Computed values

## rutile (titania)
PBEsol results
theoretical density: 4.281 g cm⁻³
average nearest-neighbor distance: 1.942 Å
unit cell dimension a: 4.591 Å
cell length c: 2.939 Å
average distance from the Ti site to its 6 nearest neighbors: 1.954 Å
experimental value: density = 4.25 g/cm³ (rutile), a = 4.594, c = 2.959 Å (rutile)

## Na3TaSe4 (space group I-43m)
r2SCAN results
volume per atom: 26 Å³/atom

## HfCr4C5 (space group R-3m)
r2SCAN results
magnetization M: 0.7 μB/atom

## WNbS2Te2 (space group P-6m2)
LDA results
electronic DOS in a window of about ±0.2 eV centered on the Fermi energy: 0.662 states/eV per atom

## fluorite-type lutetium dihydride
MS2 results
calculated energy band gap: 0.0 eV
experimental value: band gap = 0 eV (a metal, no gap)

## ordered ZnS0.5Se0.5 (space group P-4m2), +3% equibiaxial strain in (100), other strain components zero
WC results
calculated energy band gap: 1.2 eV

## HfGeTi2O8 (space group P422), at 10 gigapascals
PBE results
volumetric change: -4.420 %

## carbon (space group R-3)
r2SCAN results
bulk modulus B: 377 GPa
experimental value: C (diamond): bulk modulus = 443 GPa (isothermal)

## sudburyite (palladium antimonide) (space group P63/mmc)
rSCAN results
electronic DOS in a window of about ±0.2 eV centered on the Fermi energy: 0.412 states/eV per atom
average Fermi velocity: 8.771 10⁵ m/s

## GaAlNP (space group Pmc21), +1.5% equibiaxial strain in (001), other strain components zero
RPBE+D3 results
E_strain: 5.849 meV atom⁻¹
average in-plane normal stress (+ tensile, − compressive): 3.920 GPa

## CePd2Ga2 (space group P4/nmm), (110)-plane biaxial strain: -1.5%
PBEsol results
ε_⊥ (normal to the (110) plane): 2.904 %

## Ti2Ga6C (space group Fm-3m)
r2SCAN+SOC results
calculated energy band gap: 0.0 eV

## ordered Hf0.5Zr0.5O2 (space group Cmmm), (001)-plane biaxial strain: +3%
PBE0@PBE results
calculated smallest valence-to-conduction band gap at the same k-point: 6.162 eV

## wurtzite aluminum arsenide
PBEsol results
volume per atom: 23 Å³/atom
experimental value: AlAs (F-43m): volume = 22.67 Å³/atom (diffraction)

## fluorite-type CoSi2 (space group Fm-3m)
optB88-vdW results
elastic stiffness coefficient c44: 78.56 GPa
Poisson's ratio (Voigt–Reuss–Hill average): 0.328
longitudinal acoustic velocity (polycrystalline average): 7.057 km/s
polycrystalline shear wave velocity: 3.574 km/s
θ_D from elastic constants: 505.9 K
experimental value: C44 = 84 GPa (single crystal, 298 K, ultrasonic), Debye temperature = 520 K (calorimetric, low-temperature specific heat)

## lanthanum lutetium oxide (space group P3m1)
SevenNet-0 (machine-learned potential) results
elastic stiffness coefficient c11: 182.7 GPa
elastic stiffness coefficient c12: 151.7 GPa
elastic stiffness coefficient c13: 75.55 GPa
elastic stiffness coefficient c33: 144.0 GPa
elastic stiffness coefficient c44: 54.06 GPa

## ordered Sc0.75Al0.25N (space group C2/m)
HSE06 results
calculated smallest valence-to-conduction band gap at the same k-point: 1.409 eV

## PtNi3Al4 (space group P4/mmm), (100)-plane biaxial strain: +1%
PBE results
volume per atom: 13 Å³/atom

## ordered Sn0.125Si0.875C (space group Pm), (001)-plane biaxial strain: +0.75%
PBE results
calculated energy band gap: 1.6 eV

## SrNaIn2 (space group Fm-3m), -1.6% uniaxial strain along [110]
PBE results
volume per atom: 30 Å³/atom

## NaCuAs (space group P63/mmc)
PET-MAD-S 1.6 (machine-learned potential) results
lowest optical-branch frequency at the BZ center (negative for an imaginary mode): 44.86 cm^-1

## InGaS2, sheet, -1.5% biaxial strain in its plane
PW91 results
calculated smallest valence-to-conduction band gap at the same k-point: 2.380 eV

## HfTaC2 (space group P4/mmm)
PET-OMAD-S (machine-learned potential) results
volume per atom: 11 Å³/atom

## InGaTe2 (space group P-6m2)
PBE+D3(BJ) results
volume per atom: 32 Å³/atom